Calculated properties

Calculations on Al2AmS4 in Cccm with HSE yield a calculated smallest direct band-gap energy E$_g$,dir of 2.30 eV and a calculated band gap with SOC of 1.68 eV.
Calculations on γ-BiB$_3$O$_6$ with GW (G0W0 from r2SCAN) yield a calculated smallest direct band-gap energy E$_g$,dir of 5.83 eV, a renormalisation factor Z at the valence-band maximum of 0.80, a Z factor at the conduction band edge of 0.84, a calculated band gap with SOC of 5.21 eV and a calculated lowest direct energy gap with spin–orbit effects of 5.23 eV. Experiment gives BiB3O6 (C2) a band gap of 4.55 eV (single crystal).
Calculations on orthorhombic SnSr$_2$Se$_3$ in Immm with GW (G0W0 from r2SCAN) yield a calculated smallest direct band-gap energy E$_g$,dir of 2.30 eV, a renormalisation factor Z at the valence-band maximum of 0.77, a Z factor at the conduction band edge of 0.79, a calculated band gap with SOC of 2.17 eV and a calculated lowest direct energy gap with spin–orbit effects of 2.26 eV.
Calculations on monoclinic Sn$_2$Zn$_2$NaCs$_3$ in Pm with HSE yield a calculated smallest direct band-gap energy E$_g$,dir of 0.62 eV, a calculated band gap with SOC of 0.57 eV and a calculated lowest direct energy gap with spin–orbit effects of 0.62 eV.
With r2SCAN+rVV10, we obtain for cubic TmNaRb$_2$Cl$_6$ in Fm-3m (remark: 4f levels left out) a calculated smallest direct band-gap energy E$_g$,dir of 5.86 eV.
With HSE, we obtain for orthorhombic ZnTlP$_3$O$_9$ in Pbcm a calculated smallest direct band-gap energy E$_g$,dir of 5.70 eV, a calculated band gap with SOC of 5.49 eV and a calculated lowest direct energy gap with spin–orbit effects of 5.49 eV.
With HSE, we obtain for monoclinic NbTiNaSe$_4$ in Cm a calculated smallest direct band-gap energy E$_g$,dir of 0.36 eV.
With HSE, we obtain for trigonal ZrU$_2$K$_3$O$_9$ in P3m1 a calculated smallest direct band-gap energy E$_g$,dir of 2.87 eV.